We ran WC on the (001) surface of SrZrO3 (Pnma) (8.6 Å film) and found that its ionization energy is 5.77 eV.
We ran PBE+D3(BJ) on the (010) face of In5P2AsSb2 (Cm) (4.4 Å thick film) and found that its ionization energy is 4.96 eV.
We ran PBEsol+D3(BJ) on a 2D form of ZnMgCl4 (P2/m) (1-layer) and found that its ionization energy is 8.06 eV.
We ran HSE06@PBE on the (110) face of SnHfS4 (Imma) (7.7 Å thick film) and found that its ionization energy is 6.75 eV.
When the (100) face of NaGeNO (Pca21) (8.4 Å thick film) is calculated with GGA-PBE, the ionization energy is 5.50 eV.
When the (11-20) face of CSi3 (P3m1) (6.7 Å thick film) is calculated with LDA, the ionization energy is 4.89 eV.
We ran PBE0@PBE on the (010) face of GaAl2In3N6 (Cm) (14.9 Å thick film) and found that its ionization energy is 6.35 eV.
We ran HSE on a 2D form of W3S5Se (Cm) (number of layers: 2) (remark: doubtful) and found that its ionization energy is 5.35 eV.
When the (110) face of gamma-copper(I) bromide (F-43m) (8.1 Å thick film) is calculated with PBEsol+D3(BJ), the ionization energy is 5.10 eV.
We ran rev-vdW-DF2 on a 2D form of HSnPO3 (Cc) (number of layers: 2) and found that its ionization energy is 6.19 eV.
We ran GGA-PBE on the (010) face of ScYN2 (C2/m) (5.0 Å thick film) and found that its ionization energy is 3.12 eV.
When the (10-10) surface of h-MgO (P63/mmc) (12.1 Å film) is calculated with HSE06@PBE, the ionization energy is 6.54 eV. Measurements on MgO (Fm-3m) find an ionisation energy of 9.1 eV (UPS).
We ran GGA-PBEsol on a 2D form of ScSbSeTe2 (remark: doubtful) and found that its ionization energy is 4.31 eV.
When the (110) face of zinc-blende gallium phosphide (F-43m) (9.6 Å thick film) is calculated with GGA-PBE, the ionization energy is 5.37 eV. Experimentally, it has an ionisation energy of 5.95 eV ((110) face).
We ran HSE06@PBE on the (11-20) face of SnPbSSe (R3m) (8.5 Å thick film) and found that its ionization energy is 4.88 eV.
We ran GGA-PBE on the (110) surface of SnGe (F-43m) (8.8 Å film, hydrogen-capped) and found that its ionization energy is 4.54 eV.